Computed values

Task: estimate the SCAN result for tetragonal Ga₂AsBi (P4̄m2) (at p = 2 GPa) (remark: doubtful: the cells may differ in a second way, such as a distortion that only some of them made, so their differences needn't come from the stated change).
Answer: D(E) averaged from about 0.2 eV below to about 0.2 eV above EF 0.379 states/eV per atom and ⟨vF⟩ 10.94 10⁵ m/s

Q: What does vdW-DF-cx give for AuAlPCl (R3m)?
A: The D(E) averaged from about 0.2 eV below to about 0.2 eV above EF is 0.248 states/eV per atom and the ⟨vF⟩ is 4.684 10⁵ m/s.

Q: What does PBE give for an isolated sheet of ZrSnSe₄?
A: The D(E) averaged from about 0.2 eV below to about 0.2 eV above EF is 0.197 states/eV per atom.

Task: estimate the PBE result for an isolated sheet of CuPbO₂.
Answer: D(E) averaged from about 0.2 eV below to about 0.2 eV above EF 0.243 states/eV per atom

Task: estimate the WC result for hexagonal TaV₃C₄ (P6̄m2) (remark: doubtful).
Answer: D(E) averaged from about 0.2 eV below to about 0.2 eV above EF 0.652 states/eV per atom

Q: What does MS2 give for monoclinic SnMoS₄ (P2/m)?
A: The D(E) averaged from about 0.2 eV below to about 0.2 eV above EF is 0.384 states/eV per atom.

Task: estimate the WC result for rhombohedral KTiSe₂ (R3m) ((0001) in-plane biaxial strain of -4.5%).
Answer: D(E) averaged from about 0.2 eV below to about 0.2 eV above EF 0.590 states/eV per atom, ⟨vF⟩ 3.234 10⁵ m/s and largest on-site spin moment 0.000 μ_B

Q: What does PBE give for Rb2Sn2H5Br (P4/mmm) (at 1 GPa) (remark: doubtful)?
A: The D(E) averaged from about 0.2 eV below to about 0.2 eV above EF is 0.059 states/eV per atom.

Task: estimate the PBE result for orthorhombic Cu₂GeSe₃.
Answer: D(E) averaged from about 0.2 eV below to about 0.2 eV above EF 0.176 states/eV per atom

Q: What does r2SCAN give for γ-CuTi-type TiAg?
A: The D(E) averaged from about 0.2 eV below to about 0.2 eV above EF is 0.567 states/eV per atom and the ⟨vF⟩ is 3.906 10⁵ m/s.

Q: What does GFN1-xTB (tight binding) give for trigonal NbS₂ (P3̄m1)?
A: The D(E) averaged from about 0.2 eV below to about 0.2 eV above EF is 1.106 states/eV per atom and the ⟨vF⟩ is 2.088 10⁵ m/s.

Q: What does PBE give for PbCaFeBiO6 (F-43m) (remark: doubtful)?
A: The D(E) averaged from about 0.2 eV below to about 0.2 eV above EF is 0.265 states/eV per atom and the DOS spin polarization near EF is -80.19 %.

Q: What does LDA give for tetragonal CaMoS₂Cl (I4̄m2) (-1.5% [100] uniaxial strain)?
A: The D(E) averaged from about 0.2 eV below to about 0.2 eV above EF is 0.552 states/eV per atom and the axial stress under uniaxial loading (tensile positive) is -1.039 GPa.

Q: What does LAK give for trigonal Ni₃PdInBi (P3m1)?
A: The D(E) averaged from about 0.2 eV below to about 0.2 eV above EF is 0.563 states/eV per atom.

Q: What does r2SCAN give for WRu2Al (Fm-3m) (on the lattice of WFe2Al)?
A: The D(E) averaged from about 0.2 eV below to about 0.2 eV above EF is 0.737 states/eV per atom and the ⟨vF⟩ is 3.222 10⁵ m/s.

Experiment gives Au (Fm-3m) a shear modulus of 27 GPa, a Young's modulus of 80 GPa, a C11 of 186 GPa (single crystal, 298 K, adiabatic) and a C12 of 157 GPa (single crystal, 298 K, adiabatic).
Q: What does r2SCAN give for cubic Au (Fm3̄m)?
A: The D(E) averaged from about 0.2 eV below to about 0.2 eV above EF is 0.271 states/eV per atom, the ⟨vF⟩ is 14.26 10⁵ m/s, the arithmetic mean of the Voigt and Reuss shear moduli is 20.80 GPa, the polycrystalline Young's modulus (Hill) is 59.73 GPa, the elastic modulus C11 is 170.9 GPa and the elastic modulus C12 is 146.6 GPa.

Task: estimate the PBE result for orthorhombic RuB₄ (Pnnm) (+1.2% [100] uniaxial strain).
Answer: D(E) averaged from about 0.2 eV below to about 0.2 eV above EF 0.262 states/eV per atom, strain energy per atom 0.989 meV per atom and axial stress under uniaxial loading (tensile positive) 2.926 GPa

Task: estimate the LDA result for FeMn2CGa (P4/mmm).
Answer: D(E) averaged from about 0.2 eV below to about 0.2 eV above EF 0.846 states/eV per atom, DOS spin polarization near EF -30.40 % and largest on-site spin moment 1.295 μ_B

Task: estimate the PBE result for cubic ScP (Fm3̄m) (keeping the ScAs lattice).
Answer: D(E) averaged from about 0.2 eV below to about 0.2 eV above EF 0.124 states/eV per atom

Task: estimate the BLYP result for rhombohedral Si₇C₃ (R3m) (+1.5% biaxial strain parallel to (0001), zero out-of-plane strain).
Answer: D(E) averaged from about 0.2 eV below to about 0.2 eV above EF 0.127 states/eV per atom and ⟨σ∥⟩ (tension positive) 2.912 GPa

Q: What does PBEsol give for hexagonal IrCu (P6̄m2)?
A: The D(E) averaged from about 0.2 eV below to about 0.2 eV above EF is 1.184 states/eV per atom and the ⟨vF⟩ is 3.001 10⁵ m/s.

Q: What does r2SCAN give for Mn3Ru3In2C2 (P-4m2)?
A: The D(E) averaged from about 0.2 eV below to about 0.2 eV above EF is 0.743 states/eV per atom, the DOS spin polarization near EF is -0.84 % and the largest on-site spin moment is 3.129 μ_B.

Task: estimate the r2SCAN result for CuNi (P-6m2) (at 7.5 GPa) (remark: doubtful).
Answer: D(E) averaged from about 0.2 eV below to about 0.2 eV above EF 0.751 states/eV per atom, DOS spin polarization near EF -46.38 % and largest on-site spin moment 0.321 μ_B

Task: estimate the r2SCAN+rVV10 result for monoclinic HfSnP₂I₂ (Pm).
Answer: D(E) averaged from about 0.2 eV below to about 0.2 eV above EF 0.255 states/eV per atom

Task: estimate the PW91 result for trigonal Au₂PtSnO₄ (P3̄m1).
Answer: D(E) averaged from about 0.2 eV below to about 0.2 eV above EF 0.328 states/eV per atom

Q: What does PBE give for tetragonal Mn₆PtNiN₂ (P4/mmm) ((001) in-plane biaxial strain of +2.4%)?
A: The D(E) averaged from about 0.2 eV below to about 0.2 eV above EF is 1.217 states/eV per atom.

Task: estimate the WC result for orthorhombic Nb₃B₄ (Immm) ((001) in-plane biaxial strain of -3%).
Answer: D(E) averaged from about 0.2 eV below to about 0.2 eV above EF 0.289 states/eV per atom

Q: What does WC give for WC-type NbN (P-6m2) (-2.4% biaxial strain in the (10-10) plane, other dimensions held)?
A: The D(E) averaged from about 0.2 eV below to about 0.2 eV above EF is 0.122 states/eV per atom.

Task: estimate the LAK result for rhombohedral Hf₃W₃Ga₂ (R32).
Answer: D(E) averaged from about 0.2 eV below to about 0.2 eV above EF 0.885 states/eV per atom

Task: estimate the revPBE result for monoclinic WMoGeSi₃ (Cm) ((001) in-plane biaxial strain of +2%).
Answer: D(E) averaged from about 0.2 eV below to about 0.2 eV above EF 0.134 states/eV per atom

Q: What does r2SCAN+D3(BJ) give for rhombohedral MgGeAs₂ (R3̄m)?
A: The D(E) averaged from about 0.2 eV below to about 0.2 eV above EF is 0.498 states/eV per atom and the ⟨vF⟩ is 6.261 10⁵ m/s.

Task: estimate the PBEsol result for rock-salt ScN (Fm-3m) (on the lattice of HfN).
Answer: D(E) averaged from about 0.2 eV below to about 0.2 eV above EF 0.026 states/eV per atom, arithmetic mean of the Voigt and Reuss shear moduli 157.2 GPa, polycrystalline Young's modulus (Hill) 370.4 GPa, elastic modulus C11 382.1 GPa, elastic modulus C12 96.72 GPa and elastic modulus C44 167.7 GPa